Computed values

When Sr₂Pt₆SiP (No. 166) is calculated with r2SCAN meta-GGA, the calculated VBM–CBM gap is 0.00 eV. Experimentally, CaIrO3 (post-perovskite, Cmcm) has a band gap of 0.34 eV (resistivity). We ran HSE06 hybrid DFT on CaIrO3 (P6322) and found that its calculated VBM–CBM gap is 0.00 eV. When CdCoCl₄ (No. 12) is calculated with HSE06 hybrid DFT, the calculated VBM–CBM gap is 4.37 eV. When Y3VO6 (R-3) is calculated with HSE06 hybrid DFT, the calculated VBM–CBM gap is 3.09 eV. When Li₁₀PbSi₂O₁₀ (No. 12) is calculated with HSE06 hybrid DFT, the calculated VBM–CBM gap is 4.01 eV. We ran r2SCAN meta-GGA on Ca2YZn3 (P4/mmm) and found that its calculated VBM–CBM gap is 0.00 eV. We ran r2SCAN meta-GGA on YZr₃Zn₄ (No. 166) and found that its calculated VBM–CBM gap is 0.00 eV. When Ba₂GdO₃Br (No. 129) is calculated with HSE06 hybrid DFT, the calculated VBM–CBM gap is 4.67 eV. We ran GW (G₀W₀@r²SCAN) on HgGeSe (No. 31) and found that its calculated VBM–CBM gap is 0.80 eV. We ran GW (G₀W₀@r²SCAN) on ordered Mg₀.₅Zn₀.₅Se (No. 156) and found that its calculated VBM–CBM gap is 3.33 eV. We ran r2SCAN meta-GGA on MgRuRh6 (P4/mmm) and found that its calculated VBM–CBM gap is 0.00 eV. When K₃Cu₃Ta₂S₈ (No. 15) is calculated with HSE06 hybrid DFT, the calculated VBM–CBM gap is 3.20 eV.